DFT results

formula  space group  case  theory  result  observed
PbNb2O6  C2/m  +3% biaxial strain in the (001) plane  GGA-PBEsol  lowest optical phonon at the zone centre (negative if imaginary) 48.13 cm⁻¹  -
cubic TiAg₃Se₄  P-43m  -  MACE-MPA-0 (machine-learned potential)  lowest optical phonon at the zone centre (negative if imaginary) 32.94 cm⁻¹  -
rhombohedral CuF₃  R-3c  biaxially strained by +2.4% in the (10-10) plane  WC  lowest optical phonon at the zone centre (negative if imaginary) 135.2 cm⁻¹  -
1T-NbSe2  P-3m1  +3.6% shear strain between [11-20] and [0001]  r2SCAN+D3(BJ)  lowest optical phonon at the zone centre (negative if imaginary) 152.1 cm⁻¹  -
trigonal SrMgAu₂Zn₂  P-3m1  -  GGA-PBEsol  lowest optical phonon at the zone centre (negative if imaginary) 53.75 cm⁻¹  -
orthorhombic ordered InP₀.₇₅Sb₀.₂₅  Pmm2  -  GGA-PBEsol  lowest optical phonon at the zone centre (negative if imaginary) 42.10 cm⁻¹  -
rhombohedral ordered Cd₀.₆Hg₀.₄S₀.₂Te₀.₈  R3m  -  PET-OMAD-S+D3(BJ) (machine-learned potential)  lowest optical phonon at the zone centre (negative if imaginary) 14.58 cm⁻¹  -
monoclinic Al₃BNP₃  Cm  under 2 GPa pressure  GGA-PBEsol  lowest optical phonon at the zone centre (negative if imaginary) 94.88 cm⁻¹  -
monoclinic Ta₅Cr  C2/m  -  HSE  lowest optical phonon at the zone centre (negative if imaginary) 95.17 cm⁻¹  -
cubic YPdAs  F-43m  -  r²SCAN  lowest optical phonon at the zone centre (negative if imaginary) 144.6 cm⁻¹; mean lattice thermal conductivity at 300 K 4.368 W/(m K); mean lattice thermal conductivity at 300 K with a single isotope of each element 4.395 W/(m K)  -
CaMnCr4Se8  F-43m  +0.5% uniaxial strain along [111]  r²SCAN  lowest optical phonon at the zone centre (negative if imaginary) 81.88 cm⁻¹  -
B19 TiAu martensite  -  (100) biaxial strain, ε_∥ = -3%, ε_⊥ = 0  GGA-PBEsol  lowest optical phonon at the zone centre (negative if imaginary) 82.73 cm⁻¹  -
tetragonal ordered Cd₀.₂Hg₀.₄Zn₀.₄Se  I-4m2  biaxially strained by +2% in the (001) plane  GGA-PBEsol  lowest optical phonon at the zone centre (negative if imaginary) 23.88 cm⁻¹  -
tetragonal Ru₃Zn  P4/mmm  same cell size and shape as Co₃Zn  GGA-PBEsol  lowest optical phonon at the zone centre (negative if imaginary) 201.1 cm⁻¹  -
tetragonal Cu₂ZnGeTe₄  I-42m  -  GGA-PBEsol  lowest optical phonon at the zone centre (negative if imaginary) 51.39 cm⁻¹; mean lattice thermal conductivity at 300 K 10.49 W/(m K); lattice thermal conductivity across the c axis at 300 K 10.93 W/(m K); lattice thermal conductivity along the c axis at 300 K 9.592 W/(m K); mean lattice thermal conductivity at 300 K with a single isotope of each element 10.78 W/(m K)  thermal conductivity = 3.8 W/(m K) (295 K, less the electrons' part, room-temperature lattice conductivity)
Al5Sb3As2  Cm  -  SevenNet-0 (machine-learned potential)  lowest optical phonon at the zone centre (negative if imaginary) 63.18 cm⁻¹  -
orthorhombic Lu₂Pt₂Al  Immm  -  r²SCAN  lowest optical phonon at the zone centre (negative if imaginary) 85.15 cm⁻¹  -
trigonal PbAs₂O₆  P-31m  -  GGA-PBEsol  lowest optical phonon at the zone centre (negative if imaginary) 84.76 cm⁻¹  -
LiAlSi  F-43m  -  GGA-PBEsol  lowest optical phonon at the zone centre (negative if imaginary) 348.1 cm⁻¹  -
Y4AsP2Se  P2/m  +1.5% biaxial strain in the (001) plane, other dimensions held  r²SCAN  lowest optical phonon at the zone centre (negative if imaginary) 102.6 cm⁻¹  -
orthorhombic CoGaS  Pmn2₁  -  PET-OMat-S (machine-learned potential)  lowest optical phonon at the zone centre (negative if imaginary) 87.28 cm⁻¹  -
Cd2Sn2P3Sb  C2  +4.5% biaxial strain in the (010) plane, other dimensions held  GGA-PBEsol  lowest optical phonon at the zone centre (negative if imaginary) 52.70 cm⁻¹  -
HfZrPtSe6  P3m1  -  r2SCAN+D3(BJ)  lowest optical phonon at the zone centre (negative if imaginary) 19.77 cm⁻¹  -
L10 VPt  -  biaxially strained by -2% in the (001) plane  r²SCAN  lowest optical phonon at the zone centre (negative if imaginary) 177.1 cm⁻¹  -
In5N2As3  Imm2  -  r²SCAN  lowest optical phonon at the zone centre (negative if imaginary) 47.07 cm⁻¹  -
tetragonal BaLiMg₂  P4/mmm  -  GGA-PBEsol  lowest optical phonon at the zone centre (negative if imaginary) -72.09 cm⁻¹  -
orthorhombic VMoSi₂  Pmm2  -  r2SCAN+rVV10  lowest optical phonon at the zone centre (negative if imaginary) 170.1 cm⁻¹  -
Rb4GaBr5  I4  on the lattice of K4GaBr5  r²SCAN  lowest optical phonon at the zone centre (negative if imaginary) 32.56 cm⁻¹  -
tetragonal RbF₂  I4/mmm  uniaxial ε_[100] = +3%, ε_⊥ = 0  AM05  lowest optical phonon at the zone centre (negative if imaginary) -66.20 cm⁻¹  -
TaVNi6  Cmmm  -  r²SCAN  lowest optical phonon at the zone centre (negative if imaginary) 116.1 cm⁻¹  -
orthorhombic H₅NF₂  Imm2  -  vdW-DF3-opt1  lowest optical phonon at the zone centre (negative if imaginary) 100.4 cm⁻¹  -
tetragonal VPd₇  I4/mmm  -  PET-OMAD-S (machine-learned potential)  lowest optical phonon at the zone centre (negative if imaginary) 106.8 cm⁻¹  -